Computed values

Crystal	Symmetry	System	Method	Result	experiment
InSn2Te2Br	P2_1/m	-	r²SCAN+rVV10	D_calc 6.04 g/cm3; decomposition energy ΔEd (compound minus competing phases) 36 meV/atom; cohesive energy per atom 3.09 eV/atom	-
Lu6Ir7Ga16	Fm-3m	-	r2SCAN meta-GGA	atomic volume 17 Å³/atom	-
Dy2Ru2Sn	C2/c	-	r2SCAN meta-GGA	atomic volume 21 Å³/atom	-
Ag2BiBr2F3	C2/m	-	HSE06 hybrid DFT	atomic volume 25 Å³/atom	-
VGaAl2	I4/mmm	(116) slab	r²SCAN+rVV10	WF 4.5 eV	-
Mn2CrSbO6	P2_1	-	r²SCAN+U	highest magnetic moment on any atom 4.07 μB; μ_0M_s 0.00 T; energy of the lowest non-ferromagnetic order relative to the ferromagnetic state -47 meV per magnetic atom	Mn2CrSbO6 (P21/c): ordered moment = 4.8 μB (for Mn, 2 K, neutron powder diffraction)
MgBe2N2	P-3m1	-	GW (G0W0@r²SCAN)	computed VBM–CBM gap 6.2 eV	-
Nb4WC5	I4/m	-	r2SCAN meta-GGA	atomic volume 11 Å³/atom	-
TiMnCo	Cmcm	(110) slab	r2SCAN meta-GGA	WF 4.2 eV	-
Sr3Hg9TeS11	C2	-	r²SCAN+rVV10	heat of formation -0.8 eV/atom	-
LiRa2PO2N2	Cmc21	-	r²SCAN+rVV10	elastic shear modulus 31 GPa; modulus of elasticity 84 GPa	-
K4TiSiAs4	I222	gap: HSE06, wavelength: 589, thickness: 500	r²SCAN with independent particles and HSE06's gap, at long wavelengths	zero-frequency IPA refractive index n(0) 2.50; IPA birefringence Δn(0) in the static limit 0.490	-